Computed values

1. Cu₃La₃Sb₄ (I4̄3d), barium substitutional on lanthanum, 1-in-12 replacement: HSE calculated widest DOS gap near the Fermi level E_F 0.475 eV, calculated HOMO-LUMO energy gap ΔE_HL 0.000 eV
2. MoS₂Se₂W (P3m1): DD-r²SCANH calculated widest DOS gap near the Fermi level E_F 1.288 eV, calculated HOMO-LUMO energy gap ΔE_HL 1.288 eV [experiment: MoS2Se2W (alloy, P63/mmc): optical gap = 1.74 eV (nanostructure, UV-Vis absorbance)]
3. ClLiO₂, bromine substitutional on chlorine in a sheet, 1-in-8 replacement: r²SCAN calculated widest DOS gap near the Fermi level E_F 3.347 eV, calculated HOMO-LUMO energy gap ΔE_HL 3.347 eV
4. cotunnite hafnium oxide (Pnma), gadolinium substitutional on hafnium, with 25% gadolinium: PBE0 calculated widest DOS gap near the Fermi level E_F 3.567 eV, total spin moment m_s of the cell 6 Bohr magnetons, largest local magnetic moment (spin contribution) 6.833 Bohr magnetons [experiment: undoped HfO2 (phase not stated): band gap = 5.8 eV (approximate)]
5. MnNa₂Se₄Si (P4̄), neutral sodium vacancy defect (site 1 of 3), 32 atoms/cell: HISS calculated widest DOS gap near the Fermi level E_F 3.131 eV, calculated HOMO-LUMO energy gap ΔE_HL 0.000 eV, total spin moment m_s of the cell 1 Bohr magnetons, largest local magnetic moment (spin contribution) 4.586 Bohr magnetons
6. wolframite-type gallium tantalate, aluminum substitutional on tantalum, 1-in-4 replacement: HISS (remark: doubtful) calculated widest DOS gap near the Fermi level E_F 3.159 eV [experiment: undoped GaTaO4 (P2/c): band gap = 4.61 eV (powder, diffuse reflectance)]
7. actinium oxybromide (P4/nmm): HSE calculated widest DOS gap near the Fermi level E_F 5.498 eV, calculated HOMO-LUMO energy gap ΔE_HL 5.498 eV
8. lanthanum copper oxytelluride (P4/nmm), chlorine substitutional on tellurium, 1-in-8 replacement: r²SCAN calculated widest DOS gap near the Fermi level E_F 0.781 eV, calculated HOMO-LUMO energy gap ΔE_HL 0.000 eV [experiment: undoped LaCuOTe (P4/nmm): band gap = 2.31 eV (298 K, bulk sample)]
9. CdS₂Zn (Pmm2), selenium substitutional on sulfur (next to 4 Cd), 1-in-12 replacement: M06-SX calculated widest DOS gap near the Fermi level E_F 2.408 eV, calculated HOMO-LUMO energy gap ΔE_HL 2.408 eV
10. β-tellurium trioxide: GW (G0W0@r²SCAN) calculated widest DOS gap near the Fermi level E_F 3.541 eV, calculated HOMO-LUMO energy gap ΔE_HL 3.541 eV [experiment: band gap = 3.25 eV (VF3-type rhombohedral (phase I, beta-TeO3), powder)]
11. MgS₂Te₂Zn₃ (Pm), neutral tellurium vacancy defect (next to 1 Mg and 3 Zn), 32 atoms/cell: HSE calculated widest DOS gap near the Fermi level E_F 2.207 eV, calculated HOMO-LUMO energy gap ΔE_HL 2.207 eV
12. HS₂Ta (R3m): DD-r²SCANH calculated widest DOS gap near the Fermi level E_F 2.807 eV, calculated HOMO-LUMO energy gap ΔE_HL 2.807 eV
13. BiTeO4 (C2): rMS-RPBEl calculated widest DOS gap near the Fermi level E_F 2.468 eV, calculated HOMO-LUMO energy gap ΔE_HL 2.468 eV
14. α-cristobalite GeO2 (P41212), Fe substituting for Ge, 1 in 8: HSE calculated widest DOS gap near the Fermi level E_F 2.414 eV, calculated HOMO-LUMO energy gap ΔE_HL 2.414 eV, total spin moment m_s of the cell 4 Bohr magnetons, largest local magnetic moment (spin contribution) 3.388 Bohr magnetons [experiment: undoped GeO2 (rutile, P42/mnm): band gap = 4.68 eV (10 K, optical absorption)]
15. MnO₃Zn₂ (Cc), neutral manganese vacancy defect, 36 atoms/cell: r²SCANh calculated widest DOS gap near the Fermi level E_F 1.315 eV, calculated HOMO-LUMO energy gap ΔE_HL 1.315 eV, total spin moment m_s of the cell 3 Bohr magnetons, largest local magnetic moment (spin contribution) 4.178 Bohr magnetons
16. Mg₃Se₄Zn (P4̄3m): SCAN0 calculated widest DOS gap near the Fermi level E_F 4.169 eV, calculated HOMO-LUMO energy gap ΔE_HL 4.169 eV
17. CaO₁₂Pd₃Ti₄ (Im3̄): PBE0 calculated widest DOS gap near the Fermi level E_F 2.877 eV, calculated HOMO-LUMO energy gap ΔE_HL 2.877 eV
18. lithium niobate (Pm), fluorine substitutional on oxygen (2-fold site), 1-in-18 replacement: HSE calculated widest DOS gap near the Fermi level E_F 3.209 eV, calculated HOMO-LUMO energy gap ΔE_HL 0.000 eV [experiment: undoped LiNbO3 (R3c): optical gap = 3.78 eV (single crystal, indirect, non-reduced crystal, optical absorption)]
19. HfO₄V (P2/c): SCAN0 (remark: doubtful) calculated widest DOS gap near the Fermi level E_F 3.756 eV
20. Mg3Cd2Zn3O8 (Pm), neutral O vacancy (site 5 of 8), 32-atom cell: r²SCAN calculated widest DOS gap near the Fermi level E_F 2.003 eV, calculated HOMO-LUMO energy gap ΔE_HL 2.003 eV
21. Cd₄STe₃ (Pmm2), bromine substitutional on sulfur, 1-in-4 replacement: HSE calculated widest DOS gap near the Fermi level E_F 1.241 eV, calculated HOMO-LUMO energy gap ΔE_HL 0.000 eV
22. Cd₂Hg₂S₅Zn (Cm), neutral cadmium on the mercury site (site 1 of 2), 50 atoms/cell: DD-r²SCANH calculated widest DOS gap near the Fermi level E_F 1.803 eV, calculated HOMO-LUMO energy gap ΔE_HL 1.803 eV
23. Cl₂H₄O₂Sr (C2/c): r²SCAN calculated widest DOS gap near the Fermi level E_F 5.954 eV, calculated HOMO-LUMO energy gap ΔE_HL 5.954 eV
24. I₃Y₂ (C2/m), zirconium substitutional on yttrium (9-fold site), 1-in-12 replacement: r²SCAN+D3(BJ)-ATM calculated widest DOS gap near the Fermi level E_F 0.704 eV, calculated HOMO-LUMO energy gap ΔE_HL 0.704 eV
25. tetragonal scheelite BiVO4 (I41/a), Zn substituting for Bi, 1 in 4: HSE calculated widest DOS gap near the Fermi level E_F 2.934 eV, calculated HOMO-LUMO energy gap ΔE_HL 0.000 eV
26. Hf₃S₇SeTi (Cm), neutral sulfur vacancy defect (site 3 of 7), 36 atoms/cell: r²SCAN+rVV10 calculated widest DOS gap near the Fermi level E_F 0.798 eV, calculated HOMO-LUMO energy gap ΔE_HL 0.065 eV
27. GeSi₉Sn₂ (P1): HSE calculated widest DOS gap near the Fermi level E_F 0.782 eV, calculated HOMO-LUMO energy gap ΔE_HL 0.782 eV
28. GeSi₂ (P2/m), tin substitutional on silicon (next to 2 Ge and 2 Si), 1-in-16 replacement: GFN1-xTB (tight binding) calculated widest DOS gap near the Fermi level E_F 0.244 eV, calculated HOMO-LUMO energy gap ΔE_HL 0.244 eV
29. double perovskite strontium gallium tantalate (Fm3̄m), sulfur substitutional on oxygen, 1-in-18 replacement: WC (remark: doubtful: the cell's symmetry or starting geometry may have kept it from a lower structure) calculated widest DOS gap near the Fermi level E_F 2.942 eV, calculated HOMO-LUMO energy gap ΔE_HL 2.942 eV
30. Al₂MgSe₄, indium substitutional on aluminum in a sheet, 1-in-8 replacement: GGA-PBEsol calculated widest DOS gap near the Fermi level E_F 1.091 eV, calculated HOMO-LUMO energy gap ΔE_HL 1.091 eV
31. B2 barium telluride, neutral native tellurium interstitial, 32 atoms/cell: r²SCAN calculated widest DOS gap near the Fermi level E_F 0.763 eV, calculated HOMO-LUMO energy gap ΔE_HL 0.763 eV
32. AsGa₆N₃P₂ (C222): r²SCAN calculated widest DOS gap near the Fermi level E_F 1.081 eV, calculated HOMO-LUMO energy gap ΔE_HL 1.081 eV